Computed values

TaNbSe8 in P422 was studied in SevenNet-0 (machine-learned potential), where its heat of formation equals -0.5 eV/atom.

Within PBE, Si substituting for Ga (6-fold site) in α-Ga4GeO8 in C2/m (1 in 8) is found to have a cell length a of 12.32 Å, a lattice constant b of 3.040 Å, a lattice parameter c of 9.536 Å, an avg. dopant–NN distance (6 neighbors) of 1.852 Å and a relative change in volume per atom of -0.562 %.

Within MACE-MPA-0 (machine-learned potential), MgCd2Pr in Fm-3m is found to have a VRH Poisson's ratio of 0.286, a longitudinal wave speed c_L in a polycrystal of 3.455 km s⁻¹, a polycrystalline transverse sound velocity of 1.893 km s⁻¹ and a Debye temperature from elastic constants of 214.8 K.

Within PBE, the (10-10) face of cesium thallium iodide (CsTlI2) in No. 164 (13.5 Å thick layer) is found to have an electron affinity of 2.6 eV.

Experimentally, YAlO3 (perovskite structure, Pnma) has a longitudinal speed of sound of 8.12 km/s (polycrystal) and a transverse speed of sound of 4.57 km/s (polycrystal). YAlO3 in Imma was studied in SevenNet-l3i5+D3(BJ) (machine-learned potential), where its Hill shear modulus equals 89.76 GPa, its isotropic Young's modulus in the Voigt–Reuss–Hill (VRH) scheme equals 233.4 GPa, its VRH Poisson's ratio equals 0.300, its longitudinal wave speed c_L in a polycrystal equals 7.684 km s⁻¹, its polycrystalline transverse sound velocity equals 4.108 km s⁻¹ and its Debye temperature from elastic constants equals 629.2 K.

A neutral Nb-site vacancy in Nb2CAs MAX phase (calculated in a cell of 32 atoms) was studied in r2SCAN+rVV10, where its mean density of states in a window of roughly ±0.4 eV centred on E_F equals 0.277 states/eV per atom.

intermetallic RbKBa6 in No. 187 was studied in PET-MAD-S 1.6 (machine-learned potential), where its polycrystalline transverse sound velocity equals 1.213 km s⁻¹ and its Debye temperature from elastic constants equals 96.82 K.

Within PBEsol, the (010) face of hafnium zirconium titanium nitride (Hf2ZrTiN4) in No. 12 (4.7 Å thick layer) (remark: doubtful: the cell isn't fully relaxed) is found to have a computed energy band gap of 0.0 eV.

Within LDA, a neutral Si-site vacancy (next to 2 Co, 1 Pd, 1 Ru and 6 Si) in ruthenium cobalt palladium silicide (RuCoPd2Si8) in No. 10 (calculated in a cell of 24 atoms) is found to have a mean radial displacement of the defect's first coordination shell (positive outward) of -0.008 Å and a max. displacement of host atoms of 0.161 Å.

The (100) surface of orthorhombic MgSiN2 in Pna21 (13.2 Å film) was studied in PBE+D3, where its IP equals 4.6 eV.

Within PBE, vanadium manganese boride (VMnB4) in No. 47 is found to have a mean density of states in a window of roughly ±0.4 eV centred on E_F of 0.449 states/eV per atom, a spin polarization ratio near the Fermi energy of 7.03 % and a maximum site-projected spin moment of 1.672 μ_B.

A freestanding sheet of ScAgP2S6 in No. 163 (1-layer-thick film) was studied in rev-vdW-DF2, where its cleavage energy E_cl equals 0.3 J m⁻².

intermetallic W2Ag in No. 69 was studied in PBE, where its computed energy band gap equals 0.0 eV.

Within PBEsol, an intermetallic TiWRh2(110) slab in No. 123 (7.9 Å thick layer) is found to have an avg. NN distance r_NN of 2.557 Å, a film thickness (nucleus to nucleus) of 6.561 Å and a shortest nearest-neighbor distance of 2.485 Å.

Measurements on HfGeTe4 (Cmc21) find a volume of 29.03 Å³/atom (290 K, diffraction). HfGeTe4 in No. 36 was studied in PBEsol, where its volume per atom equals 28 Å3/atom.

The (110) surface of CoNi2Cu2 in I4/mmm (5.3 Å film) was studied in PBEsol, where its computed energy band gap equals 0.0 eV.